Computed values

Formula  Space group  Case  Theory  Remark  Result  measured
In2SiTe  I-42d  -  r2SCAN+rVV10  -  density 5.08 g cm⁻³; energy above the lowest-energy combination of other phases 81 meV/atom; cohesive energy (E_coh) 3.29 eV atom⁻¹  -
Sc6AsS3  P21/m  -  r2SCAN meta-GGA  -  net magnetization 0.00 μ_B/atom  -
cadmium thiogallate (Ga2CdS4)  -  -  r2SCAN meta-GGA  -  mean atomic volume 22.9 Å³/atom  volume 22.37 Å³/atom (diffraction)
Sc3GeN  P4/mbm  -  DFT (PBEsol)  -  ΔH_f -1.29 eV atom⁻¹  -
Cs3Bi4  Immm  -  r2SCAN, harmonic  -  r²SCAN maximum phonon frequency ω_max 114 1/cm; lowest phonon frequency at cell-doubling wave vectors from r2SCAN (negative values denote imaginary modes) 2 1/cm; r2SCAN ratio of the top to the bottom of the first phonon gap (1 if gapless) 1.4; volumetric heat capacity at 298 K in the harmonic approximation (r2SCAN) 0.799 MJ/(m³·K)  -
(001) Bi8Pt3Co surface  P2/m  without spin polarization  r2SCAN+rVV10  -  work function 4.09 eV  -
Al7Cu2Y3  R-3m  -  r2SCAN meta-GGA  -  hyperbolic bandwidth 0.00 eV; chroma in the L*a*b* color space 0.0; lightness in CIE L*a*b* colour space 81; a* value 0.00; CIELAB b* 0.0; minimum plasma frequency over polarization directions 3.49 eV  -
ordered GeTe0.5S0.5  P21/m  -  r2SCAN meta-GGA  -  net magnetization 0.00 μ_B/atom  -
BeZn3Te4  P-43m  -  HSE06 hybrid DFT  -  κ_L along the highest-κ_L direction (BTE, HSE06, 300 K) 15.04 W/m·K  -
Ti6N  P-31m  -  phonons alone in r2SCAN, at 300 K  -  electron MFP at 300 K (r²SCAN, incl. SOC correction if any) 2.9 nm; resistivity due to phonon scattering at 300 K, calculated with the r2SCAN functional and any correction for spin-orbit interaction 96.15 μΩ·cm  -
Ga2AgNaO4  P-3m1  -  r2SCANh  -  net magnetization 0.00 μ_B/atom  -
Hf3Si2  P4/mbm  -  HSE06, intrinsic part, bands filled at 300 K  -  intrinsic spin Hall conductivity calculated with HSE06 -312 ħ/e S/cm; HSE06 intrinsic SHC for a spin current polarized along its flow direction 29 ħ/e S/cm  -
(111) MoTl2KF6 surface  Fm-3m  -  r2SCAN+U  perhaps lowered by a distortion  surface energy per unit area 0.28 J m-2  -
(301) Sn2Ba3 surface  P4/mbm  -  r2SCAN+rVV10  -  surface energy per unit area 0.59 J m-2  -
TiTa6W5  Immm  -  r2SCAN meta-GGA  -  density 16.81 g cm⁻³; energy above the lowest-energy combination of other phases 13 meV/atom; cohesive energy (E_coh) 7.77 eV atom⁻¹; DOS at E_F 0.80 per eV per atom  -
SnBeSb2  I-42d  -  Meep, on r2SCAN+rVV10 with the gap of HSE06  -  ER of the wire-grid polarizer (WGP) at 193 nm 14.9 dB; 193 nm transmittance as a wire-grid polarizer 32 %  -
CdP4  P21/c  -  r2SCAN+rVV10  -  aa component of the lattice thermal conductivity tensor at 300 K (BTE with r2SCAN force constants) 0.97 W/m·K; κ_lat,b (300 K, BTE, r2SCAN) 1.71 W/m·K; c-axis κ_lat at 300 K from first-principles Boltzmann transport (r²SCAN) 1.43 W/m·K; phonon mean-free-path at a normalised accumulated thermal conductivity of 0.5 at 300 K (Peierls–Boltzmann equation, r²SCAN) 3.7 nm; average LTC at 300 K excluding isotope scattering, from r2SCAN Boltzmann transport calculations 1.37 W/m·K; proportion of heat-carrying phonon scattering due to four-phonon interactions in an r2SCAN BTE calculation at 300 K 18.6 %  -
AgCu4Nd  F-43m  -  r2SCAN meta-GGA  -  B_0 112 GPa  -
Tc8Co  I4/mmm  (301) surface  r2SCAN meta-GGA  -  surface energy per unit area 2.42 J m-2  -
MoHfSi  Pnma  -  the bands' velocities (r2SCAN, with PBEsol's spin-orbit correction)  -  unscreened plasma frequency (r2SCAN, spin-orbit corrected where applicable) 2.86 eV  -
Cd2OTe  I-42d  -  r2SCAN meta-GGA  -  mean atomic volume 23.8 Å³/atom  -
IrNiZr  Imma  -  r2SCAN meta-GGA  -  RMS Fermi velocity v_F,rms 2.88 10⁵ m/s; plasma frequency along the a axis 3.98 eV; plasma energy along the b direction 3.75 eV; plasma frequency ω_p along c 3.74 eV  -
Ca9Sn3O2  P-3m1  -  derived from AMSET without the carriers' screening of phonons (r2SCAN's bands fitted to HSE06's, with spin-orbit coupling), and from the phonons' Boltzmann equation (r2SCAN)  -  peak p-type ZT at 600 K with the lattice thermal conductivity scaled from 300 K 0.23  -
Gd4SiS3  I4/mmm  (001) surface  r2SCAN meta-GGA  -  surface energy per unit area 0.76 J m-2  -